Calculated properties

DFT (PBEsol) predicts that rock-salt KBr has a volume per atom of 35.2 Å³/atom. Experimentally, KBr (Fm-3m) has a volume of 35.94 Å³/atom (diffraction).
DFT (PBEsol) predicts that BeMoO4 (F-43m, no. 216) has a lowest optical-branch frequency at the BZ center (negative for an imaginary mode) of 27.36 1/cm, an average ε∞ of 2.598, a static refractive index n(0) averaged over directions of 1.612 and a ne − no of 0.000.